Calculated properties

compound & symmetry & case & functional & remark & net moment [μB/atom] & observed \\
\hline
B4Fe7Mn & Cmm2 & (001) plane strained biaxially by +1.2% & DFT (PBEsol) & - & 1.04 & - \\
CoFePtRh & Pmmm & lattice fixed to that of FeCoPtNi & WC & - & 1.11 & - \\
fcc Co & - & - & DFT (PBE) & - & 1.63 & saturation moment per atom = 1.7 μB (fcc, bulk phase value) \\
Heusler MnPd2Sb & Fm-3m & - & DFT-LDA & - & 1.05 & saturation moment per atom = 1.1 μB (L2_1 Heusler) \\
MoReTe4 & P-6m2 & at 1 GPa & rev-vdW-DF2 & doubtful & 0.06 & - \\
FeNi & C2/m & +1.5% biaxial (100) strain at constant perpendicular cell length & DFT (PBEsol) & - & 1.66 & unstrained Fe0.5Ni0.5 (alloy, Fm-3m): saturation moment per atom = 1.69 μB (experimental value quoted from Swartzendruber et al.) \\
Bi2FeO6Ru & R3 & - & AM05 & - & 0.39 & - \\
As2K2MnNa & Ibam & - & DFT (PBE) & - & 0.67 & - \\
Ni & Fm-3m & - & DFT-LDA & - & 0.58 & saturation moment per atom = 0.62 μB (ground state) \\
EuSb2Zn2 & P-3m1 & P = 6 GPa & DFT (r2SCAN) & - & 1.39 & EuSb2Zn2 (trigonal CaAl2Si2-type, P-3m1) at ambient pressure: saturation moment per atom = 1.44 μB (single crystal, in a saturating field, 2 K, SQUID magnetometry) \\
FeGa2Te4 & P-42m & +2% biaxial (001) strain at constant perpendicular cell length & DFT (PBE) & - & 0.00 & - \\
CrN2Ti & P4/mmm & - & DFT (PBE) & - & 0.61 & - \\